1. IrO2, (100) film, about 11 Å thick: DFT-PBE work function 6.17 eV
2. C (space group Fmmm), two-dimensional (2D) nanosheet, layer count 1: rVV10 work function 4.28 eV [experiment: C (graphene, P63/mmc): work function 4.46 eV (monolayer, threshold X-PEEM)]
3. C54 TiGe2, (100)-oriented surface, 6.2 Å slab: MS2 work function 4.05 eV
4. BaSrRuO4 (space group I4mm), (100)-oriented surface, 9.7 Å slab: PW91 work function 2.74 eV
5. NiAgAl2 (space group R-3m), (11-20)-oriented surface, 8.4 Å slab: DFT-PBEsol work function 4.36 eV
6. IrNiSi2 (space group Pmn21), (100) surface, 5.2 Å film: DFT-PBE work function 4.80 eV
7. W2MoReS8 (space group Pm), sheet, 1 layer: PBE+D3(BJ) work function 4.04 eV
8. β-ZrSi (space group Cmcm), (010) surface, 4.9 Å film: DFT-PBEsol work function 3.28 eV
9. Mo3Al (space group Immm), (010)-oriented surface, 4.4 Å slab: DFT (LDA) work function 4.96 eV
10. InCu3O2 (space group R-3m), (0001)-oriented surface, 9.7 Å slab: DFT-PBEsol work function 4.58 eV
11. LiIrGa2, slab cut parallel to the (110) plane, ~8 Å thick, outermost Li replaced by Cd: DFT-PBEsol work function 4.25 eV
12. MnCoNi2B2 (space group Fmm2), (110)-oriented surface, 3.6 Å slab: DFT-PBEsol work function 4.55 eV
13. RhAuPb4 (space group I422), (100) surface, 14.2 Å film: DFT-PBE work function 3.73 eV
14. NiGe, slab cut parallel to the (001) plane, ~12 Å thick, outermost Ge replaced by Al: DFT (LDA) work function 4.16 eV
15. Ru2CuAl (space group Pmn21), (100)-oriented surface, 6.5 Å slab: PW91 work function 4.83 eV
16. Fe3Sn, slab cut parallel to the (0001) plane, ~8 Å thick, outermost Sn replaced by Ga: DFT-r2SCAN work function 4.68 eV
17. FeB-type ZrGe, (100)-oriented surface, 10.6 Å slab: DFT-PBE work function 2.78 eV
18. PbBi, slab cut parallel to the (110) plane, around 12 Å thick, {100} surface in the parent cubic setting: DFT-PBEsol work function 3.88 eV
19. MoPtNi (space group Imm2), (100) surface, 5.4 Å film: DFT-PBEsol work function 4.87 eV
20. MoReS4 (space group Pm), sheet, 1 layer: PBE+SOC work function 4.55 eV
21. FeSe (space group P4/nmm), two-dimensional (2D) nanosheet, 2-layer stack: DFT (LDA) (remark: doubtful) work function 4.59 eV [experiment: FeSe (P4/nmm): work function 5.05 eV (on the (001) face, by laser photoemission, on a cleaved crystal)]
22. Ta2NbSi6 (space group C222), (001) surface, 6.6 Å film: DFT-PBE work function 4.34 eV
23. CaFe2P2 (space group I4/mmm), (101)-oriented surface, 7.1 Å slab: DFT-r2SCAN (remark: doubtful) work function 4.68 eV
24. TaNbS4 (space group P2/m), two-dimensional (2D) nanosheet, 2-layer stack: optB88-vdW work function 5.49 eV
25. CoMnN2 (space group R3m), (11-20)-oriented surface, 6.0 Å slab: DFT-PBEsol (remark: doubtful) work function 5.24 eV
26. Nb2AsP (space group Imm2), (010) surface, 6.8 Å film: DFT-PBEsol work function 4.68 eV
27. Pt2Ni3, slab cut parallel to the (100) plane, film thickness ~8 Å, {211}-oriented with respect to the parent cubic axes, Pd in place of the outermost Pt: DFT-PBE work function 4.86 eV
28. ZrCuSiAs (space group P4/nmm), (100)-oriented surface, 3.6 Å slab: DFT-r2SCAN work function 4.77 eV
29. Hf2ZrC3 (space group P-3m1), (10-10)-oriented surface, 5.7 Å slab: DFT-PBE work function 4.07 eV
30. TaCu (space group R-3m), (11-20)-oriented surface, 5.5 Å slab: RPBE work function 3.48 eV
31. CaPd2As2 (space group I4/mmm), (100)-oriented surface, 4.3 Å slab: vdW-DF work function 4.04 eV
32. Li3InGa (space group R3m), (11-20) surface, 11.5 Å film: DFT-PBEsol work function 3.93 eV